Crystal	Space group	Case	Theory	Remark	Result	measured
KRuTeO$_{6}$	P312	(11-20)-oriented surface, 10.4 Å thick	HSE06 hybrid DFT	not the ground state	maximum atom-resolved spin moment 1.786 Bohr magnetons	-
SrReF$_{6}$	Fm-3m	(001)-oriented surface, 13.0 Å thick	GGA-PBEsol	-	maximum atom-resolved spin moment 1.698 Bohr magnetons	-
NbMoSeTe$_{3}$	P3m1	-	HSE12	doubtful: the run may have ended in a false, metastable or unconverged electronic or spin state	maximum atom-resolved spin moment 0.632 Bohr magnetons	-
CsVMo$_{2}$O$_{8}$	P-3m1	(10-10)-oriented surface, 14.7 Å thick	GGA-PBEsol	-	maximum atom-resolved spin moment 1.272 Bohr magnetons	-
V$_{2}$CdCl$_{6}$	C2/m	ultrathin sheet, N = 2 layers	HSE06 hybrid DFT	not the ground state	maximum atom-resolved spin moment 2.647 Bohr magnetons	-
CrRuFeGe	R3m	-	TM	-	maximum atom-resolved spin moment 2.013 Bohr magnetons	-
kagome-staircase Ni$_{3}$V$_{2}$O$_{8}$	-	-	PBEsol+SOC	-	maximum atom-resolved spin moment 1.488 Bohr magnetons; largest orbital moment magnitude on any atom 0.144 Bohr magnetons	ordered moment = 2.28 μB (single crystal, for Ni, 0.1 K, single-crystal neutron diffraction)
CaFeOSe	P2$_{1}$	-	EV93	-	maximum atom-resolved spin moment 3.301 Bohr magnetons	CaFeOSe (Cmc21): ordered moment = 3.52 μB (for Fe, 5 K, powder neutron diffraction)
In$_{2}$TiFCl$_{4}$	P4/mmm	-	mBEEF	-	maximum atom-resolved spin moment 0.918 Bohr magnetons	-
m-LaNbO$_{4}$	-	Mo on the La site, on 1 of 4 sublattice sites	r2SCAN meta-GGA	doubtful: differences from other cells or methods may come from unequal k-meshes, smearings or other settings	maximum atom-resolved spin moment 1.627 Bohr magnetons	-
Na4AuCoO5	Cmcm	neutral Au vacancy, 44-atom cell	r2SCAN meta-GGA	-	maximum atom-resolved spin moment 2.793 Bohr magnetons	-
MnSn$_{2}$O$_{2}$Cl$_{2}$	C2/m	ultrathin sheet, N = 2 layers	HSE06 hybrid DFT	not the ground state	maximum atom-resolved spin moment 4.345 Bohr magnetons	-
SrSiO$_{3}$	Pm-3m	Mo on the Si site, on 1 of 8 sublattice sites	r2SCAN+D3(BJ)-ATM	doubtful: differences from other cells or methods may come from unequal k-meshes, smearings or other settings	maximum atom-resolved spin moment 1.217 Bohr magnetons	-
CaPtF$_{6}$	R-3	Al on the Pt site, on 1 of 4 sublattice sites	r2SCAN meta-GGA	-	maximum atom-resolved spin moment 0.138 Bohr magnetons	-
MnFe$_{2}$Co$_{3}$Ni$_{6}$	P2/m	neutral Fe on the Co site (next to 2 Co, 2 Fe, 2 Mn and 6 Ni), 24 atoms/cell	HSE06 hybrid DFT	-	maximum atom-resolved spin moment 3.691 Bohr magnetons	-
ScAlO$_{3}$ perovskite	Pnma	Ta on the Al site, on 1 of 8 sublattice sites	GGA-PBEsol	doubtful: differences from other cells or methods may come from unequal k-meshes, smearings or other settings	maximum atom-resolved spin moment 0.558 Bohr magnetons	-
Ni$_{2}$Mo$_{3}$O$_{8}$	P6$_{3}$mc	-	LDA+U	-	maximum atom-resolved spin moment 1.714 Bohr magnetons	ordered moment = 1.1 μB (hexagonal, polar honeycomb M2Mo3O8 type, single crystal, for Ni, 2 K, single-crystal neutron diffraction)
hexagonal perovskite RbCoCl$_{3}$	-	(11-20)-oriented surface, 10.4 Å thick	r2SCAN meta-GGA	-	maximum atom-resolved spin moment 2.628 Bohr magnetons	-
TmVO4	I41/amd	-	r2SCAN meta-GGA	-	maximum atom-resolved spin moment 1.958 Bohr magnetons	-
Ba$_{3}$ZrCr$_{2}$O$_{9}$	P-3m1	-	HISS	-	maximum atom-resolved spin moment 1.825 Bohr magnetons	-
Fe$_{4}$CoGe$_{2}$	R-3m	neutral Co on the Fe site (next to 3 Co, 7 Fe and 4 Ge), 28 atoms/cell	HSE06 hybrid DFT	-	maximum atom-resolved spin moment 3.035 Bohr magnetons	-
Rb$_{2}$VF$_{2}$Br$_{4}$	I4/mmm	-	GGA-PBEsol	-	maximum atom-resolved spin moment 0.931 Bohr magnetons	-
NaRuPb$_{2}$O$_{6}$	P2$_{1}$/c	(001)-oriented surface, 4.0 Å thick	r2SCAN meta-GGA	-	maximum atom-resolved spin moment 0.490 Bohr magnetons	-
KNiRhCl$_{6}$	P312	-	GGA-PBEsol	-	maximum atom-resolved spin moment 1.413 Bohr magnetons	-
CuTa$_{2}$O$_{6}$	P-1	(100)-oriented surface, 10.9 Å thick	GGA-PBEsol	not the ground state	maximum atom-resolved spin moment 0.616 Bohr magnetons	-
V$_{2}$NbMoTe$_{8}$	Pmm2	Mn on the vanadium site (site 1 of 2), on 1 of 4 sublattice sites	rVV10	doubtful: the cells may be in different spin or electronic states, so their differences needn't come from the stated change	maximum atom-resolved spin moment 2.623 Bohr magnetons	-
Be$_{3}$Cd$_{12}$AsSe$_{14}$	I-4	-	GGA-PBEsol	doubtful: the moment doesn't fit the electron count, so bands are partly filled on this k-mesh	maximum atom-resolved spin moment 0.173 Bohr magnetons	-
SrVO$_{3}$	P2$_{1}$/m	(010)-oriented surface, 5.9 Å thick	r2SCAN+D3(BJ)-ATM	-	maximum atom-resolved spin moment 0.825 Bohr magnetons	-
α-Cu$_{2}$V$_{2}$O$_{7}$	-	(010)-oriented surface, 5.1 Å thick	r2SCAN meta-GGA	not the ground state	maximum atom-resolved spin moment 0.624 Bohr magnetons	-
LiHFeAsO$_{5}$	P-1	-	BEEF-vdW	not the ground state	maximum atom-resolved spin moment 4.086 Bohr magnetons	-
Mg$_{2}$RuFeO$_{6}$	R3	-	SCAN+rVV10	-	maximum atom-resolved spin moment 4.129 Bohr magnetons	-
KRuO4	I41/a	(001) surface, 12.6 Å film	HSE06 hybrid DFT	-	maximum atom-resolved spin moment 0.446 Bohr magnetons	-